Calculated properties

RaAu in Pm-3m, No. 221 by isotropic Eliashberg theory in r2SCAN → T<sub>c</sub> (iso. Eliashberg, r2SCAN) 0.8 K
NbMo3N in P4/nmm by isotropic Eliashberg theory in r2SCAN → T<sub>c</sub> (iso. Eliashberg, r2SCAN) 0.1 K
Na4Cl in R-3m by isotropic Eliashberg theory in r2SCAN → T<sub>c</sub> (iso. Eliashberg, r2SCAN) 0.0 K
Mo<sub>5</sub>Ge<sub>2</sub>As<sub>2</sub> in C2/m, No. 12 by isotropic Eliashberg theory in r2SCAN → T<sub>c</sub> (iso. Eliashberg, r2SCAN) 0.0 K
Sc<sub>3</sub>Si<sub>5</sub> in P-62m, No. 189 by isotropic Eliashberg theory in r2SCAN → T<sub>c</sub> (iso. Eliashberg, r2SCAN) 2.0 K
Zr<sub>2</sub>CO in C2/c, No. 15 by isotropic Eliashberg theory in r2SCAN → T<sub>c</sub> (iso. Eliashberg, r2SCAN) 2.6 K
NdRhGe<sub>3</sub> in I4mm, No. 107 by isotropic Eliashberg theory in r2SCAN → T<sub>c</sub> (iso. Eliashberg, r2SCAN) 0.4 K
ScTc<sub>2</sub> in Fd-3m, No. 227 by isotropic Eliashberg theory in r2SCAN → T<sub>c</sub> (iso. Eliashberg, r2SCAN) 13.4 K [expt.: ScTc2 (P63/mmc): superconducting temperature 10.9 K]
Na2Ta3S6 in R32 by isotropic Eliashberg theory in r2SCAN → T<sub>c</sub> (iso. Eliashberg, r2SCAN) 0.8 K
Bi2Ta3S6 in P63/mcm by isotropic Eliashberg theory in r2SCAN → T<sub>c</sub> (iso. Eliashberg, r2SCAN) 1.6 K
Zr<sub>4</sub>Al<sub>2</sub>C<sub>5</sub> in P-3m1, No. 164 by isotropic Eliashberg theory in r2SCAN → T<sub>c</sub> (iso. Eliashberg, r2SCAN) 18.7 K
NiBe<sub>2</sub>Al<sub>4</sub> in Cmcm, No. 63 by isotropic Eliashberg theory in r2SCAN → T<sub>c</sub> (iso. Eliashberg, r2SCAN) 0.6 K
ScZr<sub>6</sub>NbN<sub>8</sub> in Fm-3m, No. 225 by isotropic Eliashberg theory in r2SCAN → T<sub>c</sub> (iso. Eliashberg, r2SCAN) 16.9 K
Pd<sub>5</sub>BH<sub>4</sub> in R-3m, No. 166 by isotropic Eliashberg theory in r2SCAN → T<sub>c</sub> (iso. Eliashberg, r2SCAN) 1.2 K
Nd<sub>2</sub>GeSe in P4/mmm, No. 123 by isotropic Eliashberg theory in r2SCAN → T<sub>c</sub> (iso. Eliashberg, r2SCAN) 0.0 K
WIrPt in Imm2, No. 44 by isotropic Eliashberg theory in r2SCAN → T<sub>c</sub> (iso. Eliashberg, r2SCAN) 1.2 K
Ti4Be2ZnB4 in Cmmm by isotropic Eliashberg theory in r2SCAN → T<sub>c</sub> (iso. Eliashberg, r2SCAN) 0.0 K
B<sub>4</sub>CN<sub>2</sub> in Imma, No. 74 by isotropic Eliashberg theory in r2SCAN → T<sub>c</sub> (iso. Eliashberg, r2SCAN) 0.0 K
Hf<sub>2</sub>Zr<sub>3</sub>Ir<sub>3</sub> in P6<sub>3</sub>/mcm, No. 193 by isotropic Eliashberg theory in r2SCAN → T<sub>c</sub> (iso. Eliashberg, r2SCAN) 3.3 K
Zr<sub>3</sub>Ti<sub>2</sub>Ir<sub>3</sub> in P6<sub>3</sub>/mcm, No. 193 by isotropic Eliashberg theory in r2SCAN → T<sub>c</sub> (iso. Eliashberg, r2SCAN) 2.9 K
Pd<sub>3</sub>Se<sub>4</sub> in C2/m, No. 12 by isotropic Eliashberg theory in r2SCAN → T<sub>c</sub> (iso. Eliashberg, r2SCAN) 0.7 K
Ti<sub>4</sub>Be<sub>2</sub>C<sub>5</sub> in P-3m1, No. 164 by isotropic Eliashberg theory in r2SCAN → T<sub>c</sub> (iso. Eliashberg, r2SCAN) 0.0 K
Ti<sub>4</sub>TaN<sub>5</sub> in I4/m, No. 87 by isotropic Eliashberg theory in r2SCAN → T<sub>c</sub> (iso. Eliashberg, r2SCAN) 15.5 K
YB<sub>2</sub>C<sub>2</sub> in P4/mbm, No. 127 by isotropic Eliashberg theory in r2SCAN → T<sub>c</sub> (iso. Eliashberg, r2SCAN) 2.6 K [expt.: superconducting temperature 1 K (by heat capacity, on a textured polycrystal)]